First-principles data

compound & space group & case & theory & remark & result & observed \\
\hline
Pb2AlTaO6 & P4/mmm & - & DFT (PBEsol) & - & calculated E_gap 1.4 eV & - \\
Sr2HfTiO6 & #123 & +1% strain along the [100] axis, no transverse cell relaxation & PBE+U & - & average electron effective mass 0.66 m0 & - \\
SiO2 (silicon(IV) oxide) & #180 & biaxially strained by +1% in the (10-10) plane & HSE06@PBE & - & calculated smallest valence-to-conduction band gap at the same k-point 7.651 eV & unstrained SiO2 (P42/mnm): optical gap = 8.75 eV (single crystal, 290 K, optical absorption threshold) \\
Pb2HfTiO6 & #225 & (001)-plane biaxial strain: +2.25%, cell clamped out of plane & r2SCAN meta-GGA & - & E_strained − E_unstrained 16.77 meV per atom; avg. in-plane stress (+ = tension) 8.989 GPa & - \\
GaAl3P2As2 & #6 & uniaxially strained by +0.8% along [001] & GLLB-SC & - & calculated E_gap 2.1 eV & - \\
La2MoAl8 & #123 & - & DFT (PBE) & - & V/N 21 A^3/atom & - \\
CoPdGe2 & #4 & - & DFT (PBE) & - & density of states within about 0.2 eV of the Fermi energy 0.512 states/eV per atom & - \\
SnSiO4 & P21 & +2.4% uniaxial strain along [100] & DFT (PBEsol) & - & average electron effective mass 0.53 m0 & - \\
MnSeO4 (manganese(II) selenate) & #63 & spin polarisation off & r2SCAN meta-GGA & - & energy referenced to the solution from a ferromagnetic initial guess 1621 meV per Mn atom & - \\
SnSi4Ge5 & I-4m2 & +2% uniaxial strain along [001], other dimensions held & r2SCAN meta-GGA & - & calculated E_gap 0.5 eV & - \\
Zn2SiO4 (zinc orthosilicate) & #122 & biaxially strained by -0.75% in the (001) plane & r2SCAN meta-GGA & - & V/N 11 A^3/atom & unstrained Zn2SiO4 (R-3): volume = 12.52 Å³/atom (diffraction) \\
HfTiZr2Se8 & #21 & - & DFT (PBEsol) & doubtful: it includes the strain energy of another functional's geometry & ΔE_f -1.1 eV per atom & - \\
W2Re & #69 & biaxially strained by -1% in the (001) plane & DFT (PBEsol) & - & density of states within about 0.2 eV of the Fermi energy 0.742 states/eV per atom; average band velocity magnitude at E_F 6.920 10⁵ m/s; E_strained − E_unstrained 5.829 meV per atom; avg. in-plane stress (+ = tension) -6.133 GPa & - \\
La2NP & #166 & biaxially strained by -3% in the (0001) plane & DFT (PBEsol) & doubtful & density of states within about 0.2 eV of the Fermi energy 0.200 states/eV per atom & - \\
NbMoN2 & #174 & - & SevenNet-l3i5 (machine-learned potential) & - & ΔE_f -0.7 eV per atom & - \\
Zr6C5N & C2/m & on the lattice of Ti6C5N & r2SCAN meta-GGA & - & density of states within about 0.4 eV of the Fermi energy 0.157 states/eV per atom & - \\
AlScO3 & #156 & at p = 4.5 GPa & DFT (PBEsol) & - & calculated smallest valence-to-conduction band gap at the same k-point 3.793 eV & - \\
TaCr2 & P63/mmc & +1.2% biaxial strain in the (11-20) plane & PET-OMAD-S (machine-learned potential) & - & E_strained − E_unstrained 2.125 meV per atom; avg. in-plane stress (+ = tension) 2.140 GPa & - \\
NaLi5Mn3F18 & #5 & - & PBE+U & - & largest atomic spin magnetic moment 2.970 μB & - \\
MoReTe4 & P-6m2 & - & PBE+D3(BJ) & - & V/N 24 A^3/atom & - \\
HfSTe & - & 2D form & DFT (PBE) & - & lowest zone-center optical phonon frequency (negative if imaginary) 86.10 1/cm & - \\
Si & Ia-3 & - & SCC-DFTB (tight binding) & - & V/N 19 A^3/atom & volume = 18.26 Å³/atom (diffraction) \\
MoRu & #187 & biaxially strained by -3.6% in the (0001) plane & DFT (PBEsol) & without LO-TO splitting & maximum zone-center phonon frequency (no LO-TO splitting) 168 1/cm & - \\
Ba-122 (barium iron arsenide) & - & biaxially strained by -1% in the (001) plane & PET-MAD-S 1.6 (machine-learned potential) & - & V/N 19 A^3/atom & unstrained BaFe2As2 (I4/mmm): volume = 20.43 Å³/atom (293 K, diffraction) \\